Computed values

HSE06 run on MgCd2Se3 (Imm2) finished: theoretical minimum direct band gap = 2.11 eV, mass density = 4.80 g/cm^3, ΔE vs. competing phases = 3 meV/atom
r²SCAN+rVV10, for the best-conducting or the mean polarisation run on tetragonal Mo5Si3 (remark: above a zero of ε1 at 0.51 eV that is too damped to count) finished: lowest plasmon energy (best-conducting or mean polarization) = 22.35 eV
Boltzmann equation in r²SCAN, with Ga's mass set to 27 run on calcite-type GaBO3, temperature: 300, mass of: Ga, mass: 27.0 finished: share of κ_lat due to interband phonon tunnelling at 300 K (r2SCAN, Boltzmann equation, mass substitution on one element) = 1.98 %, four-phonon scattering fraction for heat-carrying modes at 300 K from the Boltzmann transport equation with r2SCAN and an altered atomic mass for one element = 3.9 %, mean free path above which phonons carry half of the heat at 300 K (Boltzmann transport equation, r²SCAN, altered mass for one element) = 27.8 nm, BTE-calculated LTC along the a axis at 300 K using r2SCAN with one element assigned a different mass = 27.87 W/(m K), κ_L along b at 300 K (r2SCAN, phonon BTE, modified mass for one element) = 27.87 W/(m K), r²SCAN Boltzmann transport lattice thermal conductivity κ_lat along c at 300 K with an artificial mass for one element = 28.49 W/(m K)
PBEsol run on Co8Ge (I4/mmm) finished: heat of formation = 0.0 eV per atom
r²SCAN+rVV10 run on Au2InGa2 (P63/mmc) finished: modulus of rigidity (G) = 24 GPa, Young modulus = 65 GPa
r2SCAN run on MnRhGe4 (114) surface (I4/mcm) finished: workfunction = 4.5 eV
r²SCAN+rVV10 run on Sr3Bi2Te2S4 (R-3m) finished: mass density = 5.45 g/cm^3, ΔE vs. competing phases = 12 meV/atom, cohesive energy = 4.07 eV per atom
HSE06, with a core hole run on Sr2SnO4 (Cmce) finished: HSE06 site-to-site O 1s BE range (max − min) = 0.70 eV
r2SCAN run on Sc2TaC2 (C2/c) finished: heat of formation = -0.7 eV per atom
optB86b-vdW run on MgSn(CO3)2 (R-3) finished: heat of formation = -1.8 eV per atom
r2SCAN run on CaC4O4 (I41/amd) finished: bulk modulus K = 68 GPa
r²SCAN, from the optical spectrum run on Ta3CoAl2C (Fd-3m) finished: Drude plasma frequency = 2.31 eV
r²SCAN+DMFT at 600 K with a fixed double counting run on Fe5Ni7 (C2/m) finished: relative change in resistivity for a tenfold reduction in the assumed scattering rate = 5 %, paramagnetic PF (DMFT, 600 K) = 1.1 μW/(cm K²), paramagnetic DMFT electronic thermal conductivity at 600 K = 17.6 W/(m K)
HSE06 run on pyrochlore Lu2Sn2O7 finished: theoretical energy band gap = 4.5 eV
r2SCAN run on ZrMoN (P4/nmm) finished: bulk modulus K = 257 GPa
derived from AMSET without the carriers' screening of phonons (r²SCAN's bands fitted to HSE06's, with spin-orbit coupling), and from the phonons' Boltzmann equation (r²SCAN+rVV10) run on rhombohedral Al4C3 finished: ZT at optimal n-type doping (T = 300 K, calculated κ_L) = 0.0164
Boltzmann equation in the hybrid HSE06 run on BaZnGeSe4 (Ama2), temperature: 300, grain: 20 finished: average lattice thermal conductivity at 300 K from the Boltzmann transport equation (HSE06) = 1.59 W/(m K), lowest principal lattice thermal conductivity (LTC) at 300 K from an HSE06 phonon BTE calculation = 1.06 W/(m K), ratio of largest to smallest principal lattice thermal conductivity at 300 K from the phonon Boltzmann equation at the HSE06 level = 1.79, mode-averaged relative phonon linewidth ⟨Γ/ω⟩ (HSE06 + BTE, 300 K) = 2.22 %, HSE06 BTE fraction of phonon thermal conductivity arising from intermode tunneling at 300 K = 5.88 %, isotropically averaged κ_ph for 20 nm grains at 300 K at the HSE06 level = 0.692 W/(m K)
r²SCAN+rVV10 run on CsNaAg2Te2 (P-3m1) finished: atomic volume = 30 Å³ per atom
r²SCAN+rVV10 run on Ca2In2SeS4 (P-3m1) finished: aa component of the lattice thermal conductivity tensor at 300 K (BTE with r2SCAN force constants) = 9.95 W/(m K), phonon thermal conductivity along b at 300 K from r²SCAN Boltzmann transport calculations = 9.95 W/(m K), c-axis phonon thermal conductivity κ_ph at T = 300 K (Boltzmann transport equation, r²SCAN meta-GGA) = 2.03 W/(m K), Λ at κ_cum/κ_L = 0.5 (r2SCAN phonon BTE, 300 K) = 40.3 nm, κ_L (avg., isotopically pure, 300 K, r2SCAN-BTE) = 7.38 W/(m K), four-phonon contribution to the total scattering rate of heat-carrying phonons at 300 K (BTE, r2SCAN) = 10.2 %
r2SCAN run on RuB2 (Pmmn) finished: bulk modulus K = 297 GPa [expt.: bulk modulus = 281 GPa (X-ray diffraction under pressure)]
r²SCAN+rVV10 run on SrBi3O6 (R-3) (remark: only rough, in a semimetal) finished: principal plasma energy ratio ħω_p,mid/ħω_p,max = 0.18
HSE06, with r²SCAN's spin-orbit correction run on CuZn2AlSe4 (I-42m) finished: theoretical band gap energy E_g of the photodiode material = 2.21 eV
r2SCAN run on Ti3PdAl4 (104) surface (P4/mmm) finished: workfunction = 4.5 eV
r²SCAN+rVV10 run on BaCa2Sb2 (10-11) surface (P-3m1) finished: surface energy = 0.5 J/m^2